{"formula": "cubic ZrO₂", "case": "at 1.5 GPa", "xc": "rigid-ion Morse (force field)", "volume [Å³ per atom]": 11.0, "experimental value": "ZrO2 (Fm-3m) at ambient pressure: volume = 10.99 Å³/atom (diffraction)"}
{"formula": "Nb₂AsP", "sg": "#44", "case": "(001) biaxial strain, ε = -1%", "xc": "RPBE", "volume [Å³ per atom]": 17.1}
{"formula": "PbAl₂GeO₆", "sg": "#164", "xc": "PBE+D3(BJ)", "volume [Å³ per atom]": 11.8}
{"formula": "defect chalcopyrite CdGa2Se4", "sg": "I-4", "xc": "PET-OMAD-S (machine-learned potential)", "volume [Å³ per atom]": 25.3, "experimental value": "volume = 25.28 Å³/atom (diffraction)"}
{"formula": "Al4PAs3", "sg": "Pmm2", "case": "+3% biaxial strain in the (001) plane", "xc": "GFN1-xTB (tight binding)", "volume [Å³ per atom]": 22.0}
{"formula": "Rb₂PtS₂", "sg": "#71", "case": "(001) biaxial strain, ε = -1.5%", "xc": "PBE", "volume [Å³ per atom]": 26.7, "experimental value": "unstrained Rb2PtS2 (Immm): volume = 26.33 Å³/atom (diffraction)"}
{"formula": "WRe", "sg": "#65", "xc": "SevenNet-l3i5 (machine-learned potential)", "volume [Å³ per atom]": 15.6}
{"formula": "Cd4Te3Se", "sg": "Pm-3m", "xc": "PBEsol", "volume [Å³ per atom]": 26.0}
{"formula": "CdZnSSe", "sg": "#156", "xc": "LDA", "volume [Å³ per atom]": 22.6}
{"formula": "Zr3Se5Te", "sg": "P3m1", "xc": "PBE+D3(BJ)", "volume [Å³ per atom]": 24.8}
{"formula": "RuNiCu₃", "sg": "#107", "xc": "r2SCAN", "volume [Å³ per atom]": 11.8}
{"formula": "LiNbO3-type TiFeO₃", "xc": "PBEsol", "volume [Å³ per atom]": 10.1, "experimental value": "TiFeO3 (R-3): volume = 10.53 Å³/atom (diffraction)"}
{"formula": "Ba₂NbTiO₆", "sg": "#123", "case": "(110) biaxial strain, ε = -1%", "xc": "PET-OMAD-S (machine-learned potential)", "volume [Å³ per atom]": 12.9}
{"formula": "Au2AgSn3", "sg": "R-3c", "xc": "PBEsol", "volume [Å³ per atom]": 22.5}
{"formula": "Na3SbO4", "sg": "P-43n", "case": "-1% biaxial strain in the (111) plane", "xc": "r2SCAN", "volume [Å³ per atom]": 14.8, "experimental value": "unstrained Na3SbO4 (P2/c): volume = 12.21 Å³/atom (diffraction)"}
{"formula": "Na₃LiZn₂S₄", "sg": "#44", "case": "at 5 GPa", "xc": "PBEsol", "volume [Å³ per atom]": 17.3}
{"formula": "IrAuZn₂Ge₂", "sg": "#160", "xc": "PBEsol", "volume [Å³ per atom]": 17.6}
{"formula": "TaW₂Mo", "sg": "#47", "xc": "PBEsol", "volume [Å³ per atom]": 16.0}
{"formula": "ZrNbRu₂Si₂", "sg": "#6", "case": "uniaxial [100] strain of -1%", "xc": "PET-MAD-S 1.6 (machine-learned potential)", "volume [Å³ per atom]": 15.2}
{"formula": "In4Al2As5Sb", "sg": "Cm", "xc": "r2SCAN", "volume [Å³ per atom]": 27.5}
{"formula": "SrFe₃NiB", "sg": "#191", "xc": "PBE", "volume [Å³ per atom]": 13.8}
{"formula": "ilmenite-type CaSnO₃", "case": "uniaxial [0001] strain of +0.5%", "xc": "rigid-ion Morse (force field)", "volume [Å³ per atom]": 13.4, "experimental value": "unstrained CaSnO3 (R-3): volume = 13.29 Å³/atom (diffraction)"}
{"formula": "SnGeHfZrO6", "sg": "R3m", "xc": "PBE", "volume [Å³ per atom]": 14.8}
{"formula": "MgGeNP", "sg": "#156", "case": "uniaxial [112̄0] strain of -1%", "xc": "PET-OMAD-S+D3(BJ) (machine-learned potential)", "volume [Å³ per atom]": 16.1}